Simulation summary

BLYP run on cubic HfWCr₄ (F4̄3m), Ti substitutional on Cr, 1 in 16 (remark: doubtful: it includes the strain energy of another functional's geometry) finished: ΔE_sub = -0.13 eV
r²SCAN run on A15 Nb₃Sn (Pm3̄n), As substitutional on Nb, 1 in 24 finished: density of states N(E) averaged over approximately E_F ± 0.4 eV = 0.874 states/eV per atom
r²SCAN run on CaY2Pd (P4/mmm), (110) surface, 7.5 Å film finished: surface energy γ = 0.80 J/m²
DD-r2SCANH run on tetragonal MgZn₂SSe₂ (I4̄m2), neutral vacancy on the Se sublattice, 54-atom cell finished: theoretical largest gap near E_F = 2.539 eV, theoretical E_gap (HOMO-LUMO) = 2.539 eV
PBEsol run on hexagonal NaLiCO₃ (P6₃/mmc) (remark: doubtful: the cell and its end members may not have kept one structure) finished: alloy formation enthalpy from the P63/mmc parent compounds Na₂CO₃ and Li₂CO₃ = 72.22 meV atom⁻¹
PBEsol+U run on monoclinic SrGa₄O₇ (C2/c), Ti substitutional on Ga (site 1 of 2), 1 in 8 finished: total magnetization of the cell = 1 μ_B, largest atomic spin magnetic moment = 0.897 μ_B
r²SCAN run on CoPt3Cu3Ni (C2) finished: net magnetization = 0.42 Bohr magnetons per atom
r²SCAN run on hexagonal Mg₄IrPtAl₂ (P6̄m2), (112̄0) slab, 6.5 Å film finished: mean nearest-neighbor separation = 2.616 Å, vertical distance between the film's topmost and bottommost nuclei = 4.763 Å, shortest interatomic distance d_min = 2.381 Å
PBEsol run on tetragonal La₂RuPt₃As₄ (P4̄m2), neutral La on the Pt site (4-fold site), 30-atom cell, from the pure elements finished: formation energy = 1.85 eV
HSE06 run on rhombohedral AgCl (R3m), Br substitutional on Cl (site 2 of 3), 1 in 12 finished: theoretical largest gap near E_F = 2.734 eV, theoretical E_gap (HOMO-LUMO) = 2.734 eV; vs expt.: undoped AgCl (Fm-3m): band gap = 3.0 eV
PBEsol run on ferroelectric LiNbO₃, Gd substitutional on Nb, 1 in 8 finished: total magnetization of the cell = 5 μ_B, largest atomic spin magnetic moment = 6.463 μ_B
HSE06 run on trigonal Pb₂CdTe₃ (P3̄m1), (112̄0) slab, 11.1 Å film finished: mean nearest-neighbor separation = 2.955 Å, vertical distance between the film's topmost and bottommost nuclei = 9.355 Å, shortest interatomic distance d_min = 2.764 Å
HSE06 run on rhombohedral Mg₂Pb₃S₄Se (R3̄m), (112̄0) slab, 8.0 Å film (remark: doubtful: the cells may differ in a second way, such as a distortion that only some of them made, so their differences needn't come from the stated change) finished: theoretical minimum direct energy gap = 2.436 eV
r²SCAN run on triclinic Nb₇AlB₆ (P1̄), close pair finished: density of states N(E) averaged over approximately E_F ± 0.4 eV = 0.253 states/eV per atom, pair association energy (negative favors association) = -0.112 eV
r²SCAN run on tetragonal ScMn₂Ga₄ (I4/mmm), (1 0 1) slab, 7.9 Å film finished: mean nearest-neighbor separation = 2.601 Å, vertical distance between the film's topmost and bottommost nuclei = 6.620 Å, shortest interatomic distance d_min = 2.475 Å
r²SCAN run on Ca₂RhZn₃, (101̄0) slab, about 9 Å thick (on the ordered crystal's own axes) finished: density of states N(E) averaged over approximately E_F ± 0.2 eV = 0.516 states/eV per atom
r²SCAN run on ScTi5N6 (C2/m) finished: density of states N(E) averaged over approximately E_F ± 0.4 eV = 0.387 states/eV per atom
r2SCAN+rVV10 run on wurtzite CdTe (P6₃mc), (101̄0) slab, 11.9 Å film finished: VBM depth below vacuum = 5.56 eV; vs expt.: CdTe (F-43m): ionisation energy = 5.72 eV
BEEF-vdW run on orthorhombic ordered InP₀.₄Sb₀.₆ (Immm) finished: density of states N(E) averaged over approximately E_F ± 0.2 eV = 0.553 states/eV per atom
r²SCAN run on tetragonal Ti₂Ge (I4/mcm) finished: volume = 16.2 Å^3/atom
r²SCAN run on cubic Cs₂WBr₆ (Fm3̄m) finished: volume = 34.7 Å^3/atom; vs expt.: volume = 34.34 Å³/atom (diffraction)
HSE06 run on rhombohedral HfZrCS (R3m) finished: theoretical bandgap energy = 0.00 eV
SCAN0 run on KNaLiAu3P2 (R3m) (remark: doubtful: it includes the strain energy of another functional's geometry) finished: alloy formation enthalpy from the R3̄m parent compounds KNa₂Au₃P₂ and KLi₂Au₃P₂ = 1.022 meV atom⁻¹
r²SCAN run on orthorhombic MgHN (Ama2), O substitutional on N, 1 in 16 finished: unit-cell edge length a = 5.571 Å, cell parameter along the b axis = 4.588 Å, c lattice constant = 4.554 Å, average distance from the dopant site to its nearest neighbor = 0.993 Å, per-atom volume change ΔV/V_0 = 1.543 %
PBEsol run on tetragonal Ti₂AlSn (P4/mmm), neutral Al self-interstitial, 32-atom cell, from the pure elements finished: formation energy = 3.20 eV
PET-OMat-S (machine-learned potential) run on triclinic TaNbAsP (P1), neutral As on the P site (site 1 of 2), 24-atom cell, from the pure elements finished: formation energy = 0.77 eV
PBEsol run on Ni5Hg (Cmmm) (remark: doubtful) finished: crystal density = 11.55 g/cm3
LDA run on Ag2In2Se3Te (C2), Zn substituting for In, 1 in 8 (remark: doubtful: it includes the strain energy of another functional's geometry) finished: ΔE_sub = 0.37 eV
r2SCAN+D3(BJ)-ATM run on hexagonal Y₆PdBi₂ (P6̄2m), (101̄0) slab, 7.2 Å film finished: density of states N(E) averaged over approximately E_F ± 0.2 eV = 1.041 states/eV per atom
SevenNet-l3i5 (machine-learned potential) run on cubic ordered Nb₃Se₀.₂₅S₀.₇₅ (Fm3̄) finished: Debye temperature Θ_D from the average sound velocity = 333.6 K
BEEF-vdW run on orthorhombic AuCu₄ (Immm) finished: density of states N(E) averaged over approximately E_F ± 0.2 eV = 0.288 states/eV per atom
PET-MAD-S 1.6 (machine-learned potential) run on tetragonal SrCa₂Au (P4mm) finished: volume = 34.9 Å^3/atom